First-principles data

compound, symmetry, method, remark, result, measured
Na6Mn2Cl11, No. 2, r2SCAN+U, -, cell volume per atom 23.9 Å^3/atom, -
SmPdTl, No. 189, PBEsol, 4f moments left out, magnetic moment 0.00 Bohr magnetons per atom, -
MgCuBe, No. 91, r2SCAN, -, incompressibility 98 GPa, -
RbNiO2, No. 12, r2SCAN+rVV10, -, formation energy from the elements -1.34 eV/atom, -
cubic antiperovskite Ca3SbN, -, the RPA on formation and cohesion (on PBE's orbitals), -, ΔEf^RPA -1.19 eV/atom; E_coh (RPA) 3.60 eV/atom, -
LiCa3Sn2, No. 26, PBE, -, cell volume per atom 29.1 Å^3/atom, -
RbAg3Se2, No. 164, r2SCAN, -, cell volume per atom 31.4 Å^3/atom, RbAg3Se2 (C2/m): volume = 24.75 Å³/atom (diffraction)
Li2Ni4Al3Sn, No. 160, r2SCAN, -, crystal density 5.90 g cm⁻³; decomposition energy ΔEd (compound minus competing phases) 88 meV/atom; cohesion energy 4.05 eV/atom; density of states at the Fermi energy 0.42 per eV per atom, -
sodium aurate (NaAuO2), No. 51, r2SCAN, -, magnetic moment 0.00 Bohr magnetons per atom, -
KFeMo2O8, No. 164, r2SCAN+U, -, max. atomic moment 4.05 μ_B; magnetisation μ0M 0.00 T; energy advantage of parallel spin alignment over the best alternative arrangement -1 meV per magnetic atom, -
KGeIO6, No. 149, r2SCAN, -, magnetic moment 0.00 Bohr magnetons per atom, -
BaPbBr4, P-1, r2SCAN+rVV10, -, crystal density 5.30 g cm⁻³; decomposition energy ΔEd (compound minus competing phases) 36 meV/atom; cohesion energy 3.65 eV/atom, -
Cs2(O2)(OH)·H2O, No. 1, r2SCAN, the magnetic order is undecided, magnetic moment 0.11 Bohr magnetons per atom, -
CsKRuO4, P-3m1, r2SCAN, -, computed band gap Eg 1.30 eV, -
Fe2CrO3F3, No. 2, r2SCAN+U, the magnetic order is undecided, max. atomic moment 4.01 μ_B; magnetisation μ0M 0.00 T; energy advantage of parallel spin alignment over the best alternative arrangement -101.9 meV per magnetic atom, -
cesium tetrafluoromanganate(II) (Cs2MnF4), No. 62, r2SCAN+U, the magnetic order is undecided, magnetic moment 0.00 Bohr magnetons per atom, -
Na5Fe3O8, No. 2, r2SCAN+U, -, max. atomic moment 3.96 μ_B; magnetisation μ0M 0.00 T; energy advantage of parallel spin alignment over the best alternative arrangement -18 meV per magnetic atom, -
CoFeF6, P2/m, r2SCAN+U, -, formation energy from the elements -2.37 eV/atom, -
Rb2MgBr4, No. 139, r2SCAN, -, cell volume per atom 34.4 Å^3/atom, -
Li2Pd2O3, No. 2, r2SCAN, -, formation energy from the elements -1.17 eV/atom, -
Na2RuIrO6, C2/m, r2SCAN+rVV10, -, crystal density 6.61 g cm⁻³; decomposition energy ΔEd (compound minus competing phases) 31 meV/atom; cohesion energy 4.67 eV/atom; density of states at the Fermi energy 0.32 per eV per atom, -
RaZn2P2, No. 62, r2SCAN, -, cell volume per atom 22.0 Å^3/atom, -
thallium(III) fluoride (TlF3), No. 167, r2SCAN+rVV10, -, cell volume per atom 15.1 Å^3/atom, TlF3 (Pnma): volume = 12.40 Å³/atom (diffraction)
KSc(SO4)2, P-3m1, HSE06, -, magnetic moment 0.00 Bohr magnetons per atom, -